Calculations on a (112̄0)-oriented palladium monotelluride surface (R3m) with r²SCAN yield a surface energy of 0.44 J m-2.
With r²SCAN+rVV10, we obtain for CaSn₄Te₅ (R3̄m) a volume of 32.0 Å³ per atom.
With r²SCAN+rVV10, we obtain for InGe2P (Pmn21) a theoretical density of 5.03 g/cm³ and an atomisation energy per atom of 3.72 eV per atom.
With r²SCAN+rVV10, we obtain for the (120) surface of LaY3Rh3PtSbTe3 (Amm2) a surface energy of 1.20 J m-2.
Calculations on CsDySb2Te5 (Pnma) with r²SCAN (remark: 4f moments left out) yield a total magnetic moment per atom of 0.00 μ_B/atom.
Calculations on AgAsGa₂P₄Si₂ (P2₁) with HSE yield a theoretical bandgap energy of 1.80 eV.
Calculations on MgSb2 (P21/c) with r²SCAN+rVV10 yield a modulus of rigidity of 13 GPa and a Young's modulus (Y) of 34 GPa.
With rev-vdW-DF2, we obtain for As₂I₂Mg (R3̄m) a theoretical density of 4.70 g/cm³, a decomposition energy ΔE_d (compound minus competing phases) of 100 meV per atom and an electronic density of states at the Fermi level N(E_F) of 0.01 per eV per atom.
Calculations on the (001) surface of LiGe (P2/m) with r²SCAN yield a surface energy of 0.49 J m-2.
With r²SCAN+rVV10, we obtain for a (102)-oriented titanium tetrafluoride surface (I4/mmm) a surface energy of 0.23 J m-2.
Calculations on thallium bismuth selenide (P4/mmm) with r²SCAN+rVV10 yield a total magnetic moment per atom of 0.00 μ_B/atom.
Calculations on Nb3TcSi8 (C222) with r²SCAN yield a volume of 14.2 Å³ per atom.
Calculations on α-Si₄Zr₅ with r²SCAN yield a modulus of rigidity of 89 GPa and a Young's modulus (Y) of 221 GPa.
With r²SCAN, we obtain for the (42-3) surface of Ga3Al2As5 (C2) a surface energy of 0.78 J m-2.
With r²SCAN, we obtain for antimony(V) selenide (Ama2) an ε_elec from r2SCAN of 8.64.
Calculations on Hf₂MgN₃ (Immm) with r²SCAN yield an enthalpy of formation of -1.79 eV per atom.
Experiment gives MgCN2 (R-3m) a formation enthalpy of -60.3 kcal/mol (298 K). Calculations on magnesium cyanamide (I4̄2d) with r²SCAN+rVV10 yield an enthalpy of formation of -0.27 eV per atom.
Calculations on a (101)-oriented AlIrTa surface (Cmcm) with r²SCAN yield a surface energy of 2.36 J m-2.
With HSE, we obtain for half-Heusler CoHfSb (F4̄3m) a theoretical smallest valence-to-conduction band separation at the same k-point of 2.49 eV.
Calculations on GaInP₂ (Pna2₁) with r²SCAN yield a theoretical density of 4.48 g/cm³, a decomposition energy ΔE_d (compound minus competing phases) of 17 meV per atom and an atomisation energy per atom of 3.44 eV per atom.
Calculations on Cl₆TeTl₂ (Fm3̄m) with r²SCAN+rVV10 yield a total magnetic moment per atom of 0.00 μ_B/atom.
With r²SCAN, we obtain for As₆Ca₃Fe₅Ga (P1) a total magnetic moment per atom of 0.00 μ_B/atom.
Calculations on triclinic ruthenium tetraphosphide with r²SCAN yield a modulus of rigidity of 116 GPa and a Young's modulus (Y) of 280 GPa.
In experiments on ZnS (F-43m), the band gap is 3.6 eV (sphalerite, at Γ). Calculations on zinc-blende ZnS (F-43m) with HSE yield a theoretical bandgap energy of 3.28 eV.
With phonons at Γ and the response to a field (r²SCAN+rVV10), we obtain for CaGe₃Te₄ (R3m) (temperature: 600, bands: hse06, carriers: holes, doping: 19) a relative permittivity ε_r (static, AMSET input) of 35.4 and an effective PO phonon energy ħω_PO of 19 meV.
Measurements on Bi2O10Se3 (C2/c) find a volume of 14.59 Å³/atom (173 K, diffraction). Calculations on Bi₂O₁₀Se₃ (C2/c) with HSE yield a volume of 15.6 Å³ per atom.
With r²SCAN, we obtain for Al₂B₈Cl₃NaO₁₈Sr₄ (P4₂nm) an enthalpy of formation of -2.89 eV per atom.
With r²SCAN, we obtain for CuZn2ScO4 (P-3m1) a theoretical density of 5.14 g/cm³, a decomposition energy ΔE_d (compound minus competing phases) of 10 meV per atom and an atomisation energy per atom of 4.89 eV per atom.
Calculations on Ga₂Nb₃O₁₂Ta (Cm) with r²SCAN yield an enthalpy of formation of -2.66 eV per atom.
Calculations on BGa₂Ir₆ (I4/m) with r²SCAN+rVV10 yield a theoretical density of 17.79 g/cm³, a decomposition energy ΔE_d (compound minus competing phases) of 63 meV per atom, an atomisation energy per atom of 6.64 eV per atom and an electronic density of states at the Fermi level N(E_F) of 0.56 per eV per atom.
With HSE, we obtain for Fe₅Ge₅Li₃Ta₃W₂ (C2) a theoretical smallest valence-to-conduction band separation at the same k-point of 1.59 eV.
Calculations on Ag₂Te₃V₂ (P6₃/mmc) (temperature: 300) with r²SCAN (remark: without scattering by spins) yield a phonon thermal conductivity κ_ph in the direction where it is highest, from the Boltzmann equation with r2SCAN at room temperature of 0.78 W/(m K), an average LTC at room temperature excluding isotope scattering, from r2SCAN Boltzmann transport calculations of 0.74 W/(m K), a lattice thermal conductivity κ_a at room temperature from r2SCAN BTE calculations of 0.72 W/(m K), a b-axis κ_l at room temperature obtained by solving the BTE with the r²SCAN functional of 0.72 W/(m K) and a κ_L,c(300 K) from DFT (r2SCAN) + phonon BTE of 0.78 W/(m K).